Within MACE-MPA-0 (machine-learned potential), Ti3Ta2Ru5 intermetallic (P2/m) is found to have a ΔE_f of -0.6 eV per atom.
Within LDA, the (11-20) surface of SrPtAs (strontium platinum arsenide) (P6_3/mmc) (6.4 Å film) is found to have a WF of 3.9 eV.
In the lab, As2S3 (P21/c) shows a volume of 23.38 Å³/atom (diffraction). As2S3 (C2/m) was studied in rev-vdW-DF2, where its volume per atom equals 21 Å3/atom.
In the lab, CdS (F-43m) shows a volume of 24.81 Å³/atom (diffraction). Within PBE, CdS (P63/mmc) is found to have a volume per atom of 21 Å3/atom.
Within rev-vdW-DF2, Hg_Ga in CrGaS2Br2 (Pmm2) (25% Hg) is found to have a lattice parameter a of 3.604 Å, a unit-cell parameter b of 4.747 Å, a length of lattice vector c of 8.219 Å, an avg. dopant–NN distance (6 neighbors) of 2.738 Å and a relative change in volume per atom of 3.166 %.
Within PBE+rVV10L, ordered In0.5Al0.25Ga0.25S0.5Se0.5 (Pm) is found to have a harmonic mean of the directional hole effective masses of 0.290 m₀.
In experiments on Te (P3221), a = 4.45 Å (hex) and the density is 6.24 g/cm³ (hexagonal-rhombohedral, 293 K). trigonal Te was studied in PBEsol, where its lattice parameter a equals 4.314 Å, its length of lattice vector c equals 5.962 Å, its ρ equals 6.617 g/cm³, its mean nearest-neighbour distance equals 2.911 Å and its minimum distance between any two atoms equals 2.911 Å.
Within LDA, the ordered AlP0.2As0.8(100) surface (I-4) (4.5 Å film) is found to have an ionization potential of 5.6 eV.
Within PBE, Zn2Zr4NiPdIn2 (Amm2) (remark: doubtful: the cell and its end members may not have kept one structure) is found to have a ΔE_mix vs. Cmmm ZnZr2NiIn and Cmmm ZnZr2PdIn of 2.378 meV per atom.
Within HSE06@PBE, the ordered Mg0.6Zn0.4O(010) surface (Immm) (6.4 Å film) is found to have an E_vac − E_CBM of 2.4 eV.
Within PBE, Se_Bi (next to 2 Li and 9 Na) in ordered Na1.5Li1.5Bi (P-6m2) (1 in 6) is found to have a lattice parameter a of 5.097 Å, a length of lattice vector c of 9.369 Å, an avg. dopant–NN distance (11 neighbors) of 3.210 Å and a relative change in volume per atom of -1.906 %.
Within PBE, the L21 NbRu2Al(110) surface (8.7 Å film) is found to have a WF of 4.5 eV.
V_In^{0} (next to 1 Au and 12 In) in AuIn2 intermetallic (P4/nmm) (24-atom cell) was studied in LDA (remark: doubtful), where its electronic density of states near the Fermi level (within about 0.4 eV) equals 0.391 states/eV per atom.
Within PET-MAD-S 1.6 (machine-learned potential), Sn_Ge (site 4 of 8) in Ge4Si3 (Cm) (1 in 24) is found to have a substitution energy E_sub of 0.5 eV.
Cd_i^{0} in MgCd2PAs (P3m1) (30-atom cell, from the pure elements) was studied in PET-OMat-S (machine-learned potential), where its formation energy equals 1.6 eV.
Vanadium replacing titanium in TiHfCN (P4/mmm) (1 in 8) was studied in PBE, where its lattice parameter a equals 3.128 Å, its length of lattice vector c equals 4.498 Å, its avg. dopant–NN distance (6 neighbors) equals 2.221 Å and its relative change in volume per atom equals -0.525 %.
Within rSCAN, Si2GeC (P-4m2) is found to have an electronic density of states near the Fermi level (within about 0.4 eV) of 0.162 states/eV per atom.
When InSb (F-43m) is measured, the shear modulus is 23 GPa (isotropic average), the Young's modulus is 61.9 GPa (zincblende, isotropic polycrystal average), the C44 is 30.27 GPa, the Poisson's ratio is 0.27 (sphalerite), the longitudinal speed of sound is 3.59 km/s (293 K) and the transverse speed of sound is 1.91 km/s (293 K). InSb (indium antimonide) was studied in LDA (remark: doubtful: the k-mesh, or the interpolation on it, may be too coarse), where its G_Hill equals 15.61 GPa, its modulus of elasticity (Hill average) equals 42.26 GPa, its elastic modulus C44 equals 18.45 GPa, its polycrystalline Poisson's ratio ν (Hill average) equals 0.353, its isotropic aggregate V_P equals 3.445 km/s and its isotropic aggregate V_S equals 1.640 km/s.
The (101) surface of RhPb2 intermetallic (I4/mcm) (8.8 Å film) was studied in optB88-vdW (remark: doubtful: it includes the strain energy of another functional's geometry), where its surface energy γ equals 0.6 J m-2.
Within SevenNet-0 (machine-learned potential), the (110) surface of SnO2 (tin oxide) (I-42d) (10.3 Å film) is found to have a surface energy γ of 0.3 J m-2.
ordered AlP0.5As0.5 (P-4m2) was studied in HSE06, where its calculated largest gap near E_F equals 1.930 eV and its calculated gap between the highest occupied and lowest unoccupied levels equals 1.930 eV.
the Ga2GeSiO7(010) surface (Cm) (4.1 Å film) was studied in LDA (remark: doubtful: it includes the strain energy of another functional's geometry), where its surface energy γ equals 2.1 J m-2.
Within PBE, a sheet of Ge4H is found to have an E_vac − E_CBM of 4.3 eV.
the ordered Ta0.5Nb0.5C(11-20) surface (P-6m2) (7.6 Å film) was studied in PBE, where its electronic density of states near the Fermi level (within about 0.2 eV) equals 0.397 states/eV per atom.